{"compound": "HfNi4As2", "space_group": "P42/mnm", "system": "(001) surface, 7.5 Å film", "method": "r2SCAN+rVV10", "workfunction [eV]": 4.70}
{"compound": "SrCd₂P₂", "space_group": "No. 12", "observed": "SrCd2P2 (P-3m1): band gap 1.29 eV (a direct gap, at 298 K, by photoluminescence, on a powder)", "method": "DFT-r2SCAN", "calculated energy gap [eV]": 1.22}
{"compound": "Ni3Sn2Sb2", "space_group": "C2/m", "system": "(001) surface, 5.0 Å film", "method": "MACE-MPA-0 (machine-learned potential)", "surface energy σ [J m⁻²]": 0.41}
{"compound": "WNbSe₂Te₂", "space_group": "No. 156", "method": "DFT (LDA)", "calculated energy gap [eV]": 0.00}
{"compound": "Ru₅Ir", "space_group": "No. 155", "system": "neutral V_Ru defect (next to 3 Ir and 9 Ru), 24-atom host supercell, Ir-rich regime", "method": "DFT-r2SCAN", "formation energy E_f [eV]": 2.65}
{"compound": "ordered AlP₀.₅As₀.₅", "space_group": "No. 160", "method": "DFT-r2SCAN", "lattice parameter along the a axis [Å]": 3.940, "cell length c [Å]": 19.31, "density ρ [g/cc]": 3.067, "mean NN distance [Å]": 2.392, "closest atom–atom distance [Å]": 2.371}
{"compound": "ordered W₀.₅Mo₀.₅S₂", "space_group": "No. 12", "system": "2D sheet, 1L nanosheet", "method": "optB86b-vdW", "ionisation energy [eV]": 5.97}
{"compound": "pyrite-type PdSe₂", "method": "DFT-PBE", "density of states within about 0.4 eV of the Fermi energy [states/eV per atom]": 0.555}